According to DFT-HSE06, tetragonal GeSe2 (germanium diselenide) [I-42d] has a calculated min. direct gap of 2.76 eV. In experiments on GeSe2 (P21/c), the band gap is 2.5 eV (crystalline).

At the Boltzmann equation in r²SCAN, with Ca's mass set to 87.6 level, Ca2BiScO6 [P21/c] (temperature: 300, mass of: Ca, mass: 87.6) shows an average lattice thermal conductivity at 300 K (BTE, r2SCAN) with the atomic mass of one element changed of 3.67 W/m-K, a lattice thermal conductivity along the most conductive direction at 300 K (BTE, r2SCAN, atomic mass of one element changed) of 3.99 W/m-K, a lowest directional κL at 300 K (r2SCAN, phonon BTE, mass of one element altered) of 3.43 W/m-K, a r2SCAN-BTE phonon thermal conductivity anisotropy factor (highest/lowest direction) at 300 K after changing the atomic mass of one element of 1.16, an isotopically pure average lattice thermal conductivity at 300 K (r2SCAN, BTE, one element's mass changed) of 3.68 W/m-K and a mean fractional linewidth ⟨Γ/ω⟩ at T = 300 K from the phonon BTE (r2SCAN, one element assigned a different mass) of 2.96 %.

According to DFT-HSE06, NiSeO4 [Cmcm] has a cutoff MFP giving half of the total lattice thermal conductivity at 300 K by the BTE with the HSE06 hybrid functional of 27.4 nm and a fraction of the scattering of heat-carrying phonons arising from four-phonon (4ph) processes in an HSE06 Boltzmann transport calculation at 300 K of 6.0 %.

At the r²SCAN with the coupling to phonons level, orthorhombic Cu7 Li2 Zn3 [Fmmm] shows a r2SCAN Sommerfeld coefficient of 9.53 mJ/(mol K²).

At the r²SCAN+rVV10 level, monoclinic Cd1 Cu2 Pb1 S1 Te3 [Cm] (remark: without scattering by electrons) shows a r2SCAN-BTE κl ∥ a at 300 K of 3.39 W/m-K, a κL along b at 300 K (r2SCAN, phonon BTE) of 3.32 W/m-K, a phonon thermal conductivity along the c axis at 300 K from r2SCAN Boltzmann transport calculations of 2.79 W/m-K, a κL (avg., isotopically pure, 300 K, r2SCAN-BTE) of 3.04 W/m-K and a κL along the highest-κ direction at 300 K (r2SCAN, BTE) of 3.40 W/m-K.

At the the bands' velocities (r²SCAN, with PBEsol's spin-orbit correction) level, orthorhombic Ag4 Au3 [Immm] shows a Drude plasma energy at the r2SCAN level, with any correction for the spin-orbit interaction of 7.77 eV.

According to DFT-r2SCAN, a (02-21) slab of rhombohedral Mo4 Sc3 [R-3m] has a γ_surf of 1.82 J/m^2.

At the Boltzmann equation in the hybrid HSE06, with Sn's mass set to 50.9 level, triclinic O8 Sn1 V3 [P1] (temperature: 300, mass of: Sn, mass: 50.9) (remark: without scattering by spins) shows a ⟨κl⟩ (300 K, BTE, HSE06, one element assigned a different mass) of 10.63 W/m-K, a lattice thermal conductivity along the most conductive direction at 300 K from the Boltzmann transport equation (HSE06, atomic mass of one element changed) of 12.27 W/m-K, a HSE06 Boltzmann-transport lattice thermal conductivity κl along the poorest-conducting direction at 300 K after mass substitution on one element of 7.83 W/m-K, a κL,max/κL,min at 300 K (HSE06 phonon BTE, mass of one element altered) of 1.57, a HSE06-BTE mean phonon thermal conductivity κph at 300 K with no isotope disorder and the mass of one element substituted of 10.65 W/m-K and an a-axis lattice thermal conductivity at 300 K (BTE, HSE06, atomic mass of one element modified) of 10.70 W/m-K.

At the DFT-HSE06 level, monoclinic Ge1 Hf1 O5 Sr1 [C2/c] shows a magnetization M of 0.00 μB/atom.

At the the Boltzmann equation for a metal (r²SCAN, scaled by Ziman's formula, with PBEsol's spin-orbit correction) level, rhombohedral Sb1 Sn4 Te3 [R-3m] (spin-orbit: if heavy) shows an electrical resistivity due to phonon scattering at 77 K in the Ziman approximation, using r2SCAN with any correction for spin-orbit interaction of 13.61 μΩ·cm.

According to DFT-r2SCAN, a (12-35) slab of rhombohedral Ba2 O16 Zr7 [R-3] has a γ_surf of 1.06 J/m^2.

According to r²SCAN+U, CaVO2 [C2/m] has a formation energy from the elements of -2.69 eV per atom.

At the r²SCAN+U level, orthorhombic Fe1 O4 Pt1 [Cmmm] shows an average volume per atom of 10.7 Å^3/atom.

At the r²SCAN+rVV10 level, rhombohedral ordered ErTe0.5Se0.5 [R-3m] shows a formation energy from the elements of -1.75 eV per atom.

According to DFT-r2SCAN, orthorhombic Li2SiO3 (lithium metasilicate) [Cmc2_1] has an average volume per atom of 9.8 Å^3/atom. Experiment gives Li2SiO3 (Cmc21) a volume of 9.84 Å³/atom (diffraction).

According to DFT-r2SCAN, trigonal Al1 C1 N1 Si1 [P3m1] has an incompressibility of 217 GPa.

At the phonons alone in r²SCAN, at 300 K level, tetragonal N3 Sc1 Ti2 [I4/mmm] shows an electronic mean free path ℓ at T = 300 K from r²SCAN, with any spin–orbit coupling correction included of 3.5 nm and a phonon-limited electrical resistivity at 300 K (r2SCAN, including any spin-orbit correction) of 29.21 μΩ·cm.

At the G0W0@r²SCAN (with r²SCAN's spin-orbit coupling added) level, orthorhombic Bi2 Ca1 Se4 [Pnma] shows a calculated direct bandgap Eg,dir (G0W0 with SOC) of 1.20 eV and a calculated Eg,dir − Eg (G0W0+SOC) of 0.00 eV.

According to DFT-r2SCAN, cubic Mo7 Zr1 [Im-3m] has a formation energy from the elements of 0.00 eV per atom.

At the DFT-r2SCAN level, tetragonal Fe2 La1 O7 Sr2 [I4/mmm] shows an average volume per atom of 12.6 Å^3/atom.

According to r²SCAN+U, trigonal Cr2 Mn1 O8 [P-3] has an average volume per atom of 13.5 Å^3/atom.

At the DFT-r2SCAN level, tetragonal Cu2 Ge1 Mg1 Te4 [I-42m] (temperature: 600, carriers: holes, doping: 19) shows a ratio of the maximum p-type power factor along the best axis to the worst-axis power factor at the same carrier concentration (AMSET, 600 K) of 1.0, a maximum p-type thermoelectric figure of merit at 600 K (assumed κL) of 1.01, a valence-band deformation potential of 1.6 eV and an ε∞ (AMSET input) of 12.4.

According to DFT-r2SCAN, Ca2FeMoO6 [P21/c] has an incompressibility of 172 GPa.

According to Boltzmann equation in r²SCAN, with Li's mass set to 23, beta-lithium gallate (temperature: 300, mass of: Li, mass: 23.0) has a wave-like tunneling fraction of the lattice thermal conductivity at 300 K from the Boltzmann transport equation in r2SCAN with the mass of one element altered of 2.01 %, a r2SCAN BTE 4ph share of heat-carrying phonon scattering at T = 300 K with mass substitution on one element of 4.5 %, a mean free path Λ50 at which the normalized cumulative κ_lat reaches 0.5 (r²SCAN BTE, one element's mass modified, T = 300 K) of 70.8 nm, a BTE-calculated LTC along the a axis at 300 K using r2SCAN with one element assigned a different mass of 16.28 W/m-K, a r2SCAN lattice thermal conductivity κ_lat in the b direction at 300 K from the Boltzmann transport equation with one element's mass altered of 14.94 W/m-K and a c-axis lattice thermal conductivity at 300 K from the Boltzmann transport equation in r2SCAN with the atomic mass of one element altered of 17.84 W/m-K.

According to r²SCAN+U, with PBEsol+U's ε∞, orthorhombic Ca1 F9 K1 V2 [C222_1] has a highest phonon frequency at Γ with the non-analytical term correction of 651 cm⁻¹.

At the DFT-r2SCAN level, Y5Au2 [C2/c] shows a ρ of 7.02 g cm⁻³, an energy relative to competing phases of 29 meV per atom, an E_coh of 4.50 eV per atom and a N(EF) of 0.83 per eV per atom.

At the strained cells' stresses (r²SCAN+rVV10) level, BiGeTe3 [P-31m] shows a longitudinal elastic modulus (AMSET input) of 41 GPa.

According to r²SCAN+rVV10, RbBS2 [R-3c] has an average volume per atom of 26.5 Å^3/atom. Experimentally, it has a volume of 26.48 Å³/atom (diffraction).

At the DFT-r2SCAN level, a (103) slab of orthorhombic Ge1 S2 Sc3 [Immm] shows a WF of 3.40 eV.

According to DFT-r2SCAN, inverse perovskite potassium auride oxide has an average volume per atom of 28.5 Å^3/atom. Experiment gives K3AuO (Pm-3m) a volume of 28.78 Å³/atom (diffraction).

According to DFT-r2SCAN, rhombohedral N4 Sc4 Zr1 [R-3m] has a formation energy from the elements of -1.90 eV per atom.

At the r²SCAN+U level, γ-iron orthosilicate [Fd-3m] (remark: the magnetic order is undecided) shows an E(lowest non-FM order) − E(FM) of -3 meV per magnetic atom.